First-principles data

Formula; Space group; Case; Method; Result; lab value
cubic lanthanum scandium phosphide La3ScP4; Pm-3m; -; PBEsol; "density 4.895 g/cm³; mean distance to the nearest neighbour 2.917 Å; lattice constant a 5.835 Å; mean distance from La to its 6 nearest neighbours 2.917 Å; mean distance from Sc to its 6 nearest neighbours 2.917 Å"; -
W2RuPt; Pmm2; -; PBEsol; "density 18.66 g/cm³; mean distance to the nearest neighbour 2.720 Å; lattice constant a 2.759 Å; lattice constant b 4.446 Å; lattice constant c 4.816 Å; mean distance from the Ru site to its 12 nearest neighbours 2.754 Å"; -
tetragonal SnGe4C; I-4m2; -; r2SCAN; "density 5.652 g/cm³; mean distance to the nearest neighbour 2.324 Å; lattice constant a 3.846 Å; lattice constant c 16.73 Å; mean distance from the C site to its 4 nearest neighbours 2.188 Å"; -
cubic In3BP4; P-43m; -; PBEsol; "density 4.698 g/cm³; mean distance to the nearest neighbour 2.229 Å; lattice constant a 5.533 Å; mean distance from In to its 4 nearest neighbours 2.534 Å; mean distance from B to its 4 nearest neighbours 2.047 Å"; -
AuCu3-type YIn3; Pm-3m; -4.5% biaxial strain in the (001) plane; PBEsol; "density 7.979 g/cm³; mean distance to the nearest neighbour 3.083 Å; shortest distance from In to its first shell of neighbours 3.083 Å; longest distance from In to its first shell of neighbours 3.222 Å; strain normal to the (001) plane 3.919 %"; -
rhombohedral sodium scandium sulfide NaScS2; R-3m; -; PBEsol; "density 2.789 g/cm³; mean distance to the nearest neighbour 2.642 Å; lattice constant a 3.723 Å; lattice constant c 19.65 Å; mean distance from the Sc site to its 6 nearest neighbours 2.576 Å"; a = 3.751 Å (powder diffraction)
NiAs-type MgSe; P6_3/mmc; -; PBEsol; "density 4.227 g/cm³; mean distance to the nearest neighbour 2.728 Å; lattice constant a 3.829 Å; lattice constant c 6.390 Å; shortest distance from Mg to another atom 2.728 Å"; MgSe (phase not stated): density = 4.268 g/cm³
cubic ordered Li2Te0.75S0.25; Pm-3m; -; PBEsol; "density 3.195 g/cm³; mean distance to the nearest neighbour 2.614 Å; lattice constant a 6.253 Å; mean distance from S to its 8 nearest neighbours 2.566 Å; mean distance from Te to its 8 nearest neighbours 2.758 Å"; -
wurtzite AlAs; -; -; PBEsol; "density 3.695 g/cm³; mean distance to the nearest neighbour 2.457 Å; lattice constant a 4.007 Å; lattice constant c 6.587 Å; mean distance from the As site to its 4 nearest neighbours 2.459 Å"; AlAs (phase not stated): density = 3760 kg/m³ (4 K)
Mg6CdIn; P-6m2; -; r2SCAN; "density 3.573 g/cm³; mean distance to the nearest neighbour 3.101 Å; lattice constant a 6.308 Å; lattice constant c 5.030 Å; mean distance from Cd to its 12 nearest neighbours 3.124 Å; mean distance from In to its 12 nearest neighbours 3.131 Å"; -
antifluorite Na2S; -; (001)-plane biaxial strain: +1%; PBEsol; "density 1.864 g/cm³; mean distance to the nearest neighbour 2.826 Å; shortest distance from S to its first shell of neighbours 2.826 Å; longest distance from S to its first shell of neighbours 2.826 Å; strain normal to the (001) plane -0.590 %"; unstrained Na2S (fluorite, Fm-3m): density = 1.85 g/cm³ (X-ray)
tetragonal cadmium fluoride CdF2; P4_2/mnm; -; PBEsol; "density 5.486 g/cm³; mean distance to the nearest neighbour 2.214 Å; lattice constant a 5.101 Å; lattice constant c 3.499 Å; mean distance from the Cd site to its 6 nearest neighbours 2.229 Å"; CdF2 (Fm-3m): density = 6.39 g/cm³
cubic Sr-Tl compound SrTl; Pm-3m; -; PBEsol; "density 7.441 g/cm³; mean distance to the nearest neighbour 3.485 Å; lattice constant a 4.024 Å; mean distance from the Sr site to its 8 nearest neighbours 3.485 Å"; a = 4.032 Å (CsCl type (B2), X-ray diffraction)
hexagonal ruthenium vanadium nitride RuVN2; P-6m2; -; PBEsol; "density 8.296 g/cm³; mean distance to the nearest neighbour 2.051 Å; lattice constant a 2.767 Å; lattice constant c 5.435 Å; mean distance from the Ru site to its 6 nearest neighbours 2.198 Å"; -
TiAlCu2; P4mm; -; PBEsol; "density 6.255 g/cm³; mean distance to the nearest neighbour 2.528 Å; lattice constant a 2.884 Å; lattice constant c 6.446 Å; mean distance from the Al site to its 10 nearest neighbours 2.698 Å"; -
half-Heusler ScNiSb; F-43m; under uniaxial strain of -1.2% in the [001] direction; PBEsol; "density 6.853 g/cm³; mean distance to the nearest neighbour 2.608 Å; shortest distance from Sb to its first shell of neighbours 2.608 Å; longest distance from Sb to its first shell of neighbours 2.608 Å; mean transverse strain 0.278 %"; -
tetragonal potassium indium telluride KInTe2; I4/mcm; -; PBEsol; "density 5.097 g/cm³; mean distance to the nearest neighbour 3.028 Å; lattice constant a 8.561 Å; lattice constant c 7.274 Å; mean distance from the K site to its 10 nearest neighbours 3.636 Å"; a = 8.52, c = 7.39 Å
rhombohedral Al-Rh compound AlRh; R-3m; -; PBEsol; "density 8.215 g/cm³; mean distance to the nearest neighbour 2.574 Å; mean distance from Al to its 8 nearest neighbours 2.574 Å"; AlRh (Pm-3m): density = 8.1 g/cm³ (X-ray)
wurtzite CdTe; P63mc; -; PBEsol; "density 5.799 g/cm³; mean distance to the nearest neighbour 2.814 Å; lattice constant a 4.591 Å; lattice constant c 7.529 Å; shortest distance from Cd to another atom 2.814 Å"; density = 5.9 g/cm³ (wurtzite, 300 K), a = 4.57, c = 7.47 Å (wurtzite, 298 K)
NiAl; R-3m; -; PBEsol; "density 5.635 g/cm³; mean distance to the nearest neighbour 2.417 Å; lattice constant a 2.706 Å; lattice constant c 23.89 Å; mean distance from the Ni site to its 12 nearest neighbours 2.579 Å"; NiAl (B2, Pm-3m): density = 5.9 g/cm³
cubic Mg2SiO4; Fd-3m; (001)-plane biaxial strain: +1.6%; PBEsol; "density 3.474 g/cm³; mean distance to the nearest neighbour 1.786 Å; shortest distance from O to its first shell of neighbours 1.680 Å; longest distance from O to its first shell of neighbours 1.680 Å; strain normal to the (001) plane -1.078 %"; unstrained Mg2SiO4 (γ, ringwoodite, spinel, Fd-3m): density = 3.559 g/cm³ (298 K)
VTaO4; I-4m2; -; PBEsol; "density 6.784 g/cm³; mean distance to the nearest neighbour 1.975 Å; lattice constant a 3.873 Å; lattice constant c 9.657 Å; mean distance from the V site to its 4 nearest neighbours 1.981 Å"; -
trigonal ordered Ga0.5In0.5P; P3m1; -; PBEsol; "density 4.517 g/cm³; mean distance to the nearest neighbour 2.405 Å; lattice constant a 3.984 Å; lattice constant c 6.591 Å; mean distance from the In site to its 4 nearest neighbours 2.504 Å"; -
tetragonal Ag-Cu-In compound Ag2CuIn; I-4m2; -; PBEsol; "density 9.964 g/cm³; mean distance to the nearest neighbour 2.841 Å; lattice constant a 4.070 Å; lattice constant c 7.929 Å; mean distance from the In site to its 12 nearest neighbours 2.853 Å"; -